{"compound": "VO", "space_group": "I4/mmm", "system": "at 4 GPa", "experimental value": "VO (Fm-3m) at ambient pressure: volume 8.57 Å³/atom (diffraction)", "method": "GGA-PBE", "volume per atom [Å³ per atom]": 9.5}
{"compound": "Al3GaP4", "space_group": "I422, no. 97", "system": "at a pressure of 3 GPa", "method": "GGA-PBEsol", "unit-cell parameter a [Å]": 6.282, "c lattice constant [Å]": 6.176, "mass density [g/cc]": 3.741, "average distance from each atom to its closest neighbor [Å]": 2.481, "average of the 2 shortest interatomic distances from the P site [Å]": 2.398}
{"compound": "ScInAl2N4", "space_group": "Pm, no. 6", "system": "uniaxial [010] strain of +2.4%", "method": "GGA-PBE", "strain energy [meV atom⁻¹]": 4.595, "uniaxial stress σ (positive in tension) [GPa]": 4.782}
{"compound": "LaYO3", "space_group": "C2/m, no. 12", "method": "r²SCAN", "remark": "doubtful", "electron band mass [m₀]": 1.14}
{"compound": "CaMgHf2P4", "space_group": "P4/mmm", "method": "GGA-PBE", "electronic DOS in a window of about ±0.2 eV centered on the Fermi energy [states/eV per atom]": 0.235, "arithmetic mean of the Voigt and Reuss shear moduli [GPa]": 60.16, "Young's modulus E in the Hill approximation [GPa]": 149.7, "elastic stiffness constant C11 [GPa]": 216.2, "elastic stiffness constant C12 [GPa]": 32.05, "elastic stiffness constant C13 [GPa]": 36.38}
{"compound": "GeSb2SeTe3", "space_group": "Imm2, no. 44", "method": "GGA-PBE", "remark": "without LO-TO splitting", "ω_max(Γ) [cm^-1]": 201}
{"compound": "ZrMoSe2Te2", "space_group": "Cm, no. 8", "method": "PBE+D3(BJ)", "electronic DOS in a window of about ±0.2 eV centered on the Fermi energy [states/eV per atom]": 0.532}
{"compound": "CaCo2C2O7", "space_group": "R32", "method": "r²SCAN", "largest local magnetic moment (spin contribution) [μB]": 2.510}
{"compound": "PdPt2NiSi4", "space_group": "Pm, no. 6", "method": "PBEsol+SOC", "electronic DOS in a window of about ±0.2 eV centered on the Fermi energy [states/eV per atom]": 0.286}
{"compound": "beta-InSe", "space_group": "P63/mmc, no. 194", "system": "under biaxial strain of -0.8% in the (0001) plane", "method": "LDA", "volume per atom [Å³ per atom]": 27.7}
{"compound": "MoS2", "system": "sheet, +3% uniaxial strain along a shortest lattice vector", "method": "HSE", "theoretical bandgap [eV]": 2.14}
{"compound": "BaCaVO4", "space_group": "I4mm, no. 107", "system": "under biaxial strain of +3% in the (100) plane", "method": "GGA-PBEsol", "near-EF spin polarization [%]": 84.24, "largest local magnetic moment (spin contribution) [μB]": 0.705, "average in-plane stress (tensile positive) [GPa]": 5.043}
{"compound": "BaCa2Bi2", "space_group": "P-3m1, no. 164", "method": "LDA", "elastic stiffness constant C33 [GPa]": 40.23, "elastic stiffness constant C44 [GPa]": 24.56}
{"compound": "Zr3TiZnAl3", "space_group": "Pm, no. 6", "method": "GGA-PBE", "volume per atom [Å³ per atom]": 18.4}
{"compound": "ZrNbP", "space_group": "Pnma, no. 62", "experimental value": "volume 17.08 Å³/atom (diffraction)", "method": "PET-MAD-S 1.6 (machine-learned potential)", "volume per atom [Å³ per atom]": 17.2}
{"compound": "MgZn3O4", "space_group": "I-42m", "system": "-0.75% biaxial strain in the (100) plane", "method": "rigid-ion Morse (force field)", "strain energy [meV atom⁻¹]": 0.328, "average in-plane stress (tensile positive) [GPa]": -0.604}
{"compound": "TeGeO4", "space_group": "Cmmm, no. 65", "method": "LDA+U", "electron band mass [m₀]": 0.85}
{"compound": "InAlO3", "space_group": "P63/mmc", "system": "+0.5% biaxial strain in the (0001) plane", "method": "GGA-PBEsol", "strain energy [meV atom⁻¹]": 0.465, "average in-plane stress (tensile positive) [GPa]": 1.600}
{"compound": "Ta2Te", "space_group": "P4/nmm, no. 129", "method": "rev-vdW-DF2", "ΔEf [eV/atom]": -0.20}
{"compound": "SnSi5Ge6", "space_group": "Pm", "system": "+0.8% uniaxial strain along [100]", "method": "PET-OMAD-S (machine-learned potential)", "volume per atom [Å³ per atom]": 22.4}
{"compound": "PbTiO3", "space_group": "Amm2, no. 38", "experimental value": "PbTiO3 (P4mm): volume 12.67 Å³/atom (158 K, diffraction)", "method": "GGA-PBE", "volume per atom [Å³ per atom]": 13.0}
{"compound": "AgTaO3", "space_group": "Pm-3m", "experimental value": "AgTaO3 (R3c): volume 12.10 Å³/atom (diffraction)", "method": "MACE-MPA-0+D3(BJ) (machine-learned potential)", "volume per atom [Å³ per atom]": 12.7}
{"compound": "PdMoTe4", "space_group": "P-3m1, no. 164", "method": "rev-vdW-DF2", "mass density [g/cc]": 7.787, "average distance from each atom to its closest neighbor [Å]": 2.726, "unit-cell parameter a [Å]": 3.831, "c lattice constant [Å]": 11.96, "average of the 6 shortest interatomic distances from the Pd site [Å]": 2.675}
{"compound": "CrTe2", "system": "freestanding sheet, uniaxially strained in-plane by +1%, normal to a shortest lattice vector", "method": "GGA-PBE", "work function [eV]": 5.09}
{"compound": "CaSrRu2O6", "space_group": "Fm-3m, no. 225", "method": "BLYP", "electronic DOS in a window of about ±0.2 eV centered on the Fermi energy [states/eV per atom]": 0.460, "near-EF spin polarization [%]": 4.42, "largest local magnetic moment (spin contribution) [μB]": 1.113}
{"compound": "ScBiO2S", "space_group": "I4mm, no. 107", "method": "PW91", "electron band mass [m₀]": 0.50}
{"compound": "ScYO3", "space_group": "R32, no. 155", "method": "r²SCAN", "ΔEf [eV/atom]": -3.81}
{"compound": "Na2Ti2Sb2O", "space_group": "I4/mmm, no. 139", "system": "biaxially strained by +2.4% in the (001) plane, cell otherwise fixed", "method": "GGA-PBE", "average distance from each atom to its closest neighbor [Å]": 2.612, "min. Sb–1NN distance [Å]": 2.922, "maximum first-shell Sb–neighbour separation r_max [Å]": 3.612}
{"compound": "GaSe", "system": "freestanding sheet", "method": "PBE+D4", "remark": "without LO-TO splitting", "ω_max(Γ) [cm^-1]": 308}
{"compound": "Al3P2As", "space_group": "P3m1", "method": "MS2", "remark": "doubtful: it includes the strain energy of another functional's geometry", "ΔEf [eV/atom]": -0.71}
{"compound": "TaAl", "space_group": "P4/mmm, no. 123", "method": "PBE+rVV10L", "remark": "doubtful", "electronic DOS in a window of about ±0.2 eV centered on the Fermi energy [states/eV per atom]": 0.376}
{"compound": "MgSiPAs", "space_group": "R3m, no. 160", "method": "GGA-PBEsol", "ΔEf [eV/atom]": -0.10}